r²SCAN gives CuMn2Te3 in Imm2 a volume of 29 Å³/atom.

r²SCAN predicts that Li2BC11 in Pmm2 has a volume of 9 Å³/atom.

r²SCAN gives hexagonal ReRuOs2 in P-6m2 a volume of 14 Å³/atom.

HSEsol predicts that monoclinic MgCd3Si4P8 in C2 has a volume of 21 Å³/atom.

PBEsol predicts that rhombohedral Ti6Be2BC6 in R-3m has a volume of 9 Å³/atom.

r²SCAN gives tetragonal MgAu2GeTe4 in I-42m a volume of 31 Å³/atom.

r²SCAN+rVV10 gives rhombohedral LiVS2 in R-3m a volume of 16 Å³/atom. Measurements on LiVS2 (P-3m1) find a volume of 15.19 Å³/atom (diffraction).

r²SCAN gives Co17Al15 in P4/mmm a volume of 11 Å³/atom.

r²SCAN+rVV10 predicts that monoclinic Hf(CN2)2 in C2/c has a volume of 15 Å³/atom.

vdW-DF-cx gives monoclinic ZrTiS6 in Pm a volume of 19 Å³/atom.

r²SCAN gives tetragonal InGa3Al3 in I4mm a volume of 18 Å³/atom.

r²SCAN+rVV10 gives orthorhombic TmTh2Pt2AgSn3 in Imm2 a volume of 25 Å³/atom.

r²SCAN gives trigonal ScGeTe in P-3m1 a volume of 26 Å³/atom.

r²SCAN gives hexagonal Ni2SbTe2 in P63/mmc a volume of 22 Å³/atom. As measured, Ni2SbTe2 (P63/mmc) has a volume of 20.63 Å³/atom (diffraction).

r²SCAN+rVV10 predicts that hexagonal MoSe2 in P63mc has a volume of 21 Å³/atom.

r²SCAN+rVV10 gives L21 Ru2TiSn a volume of 15 Å³/atom.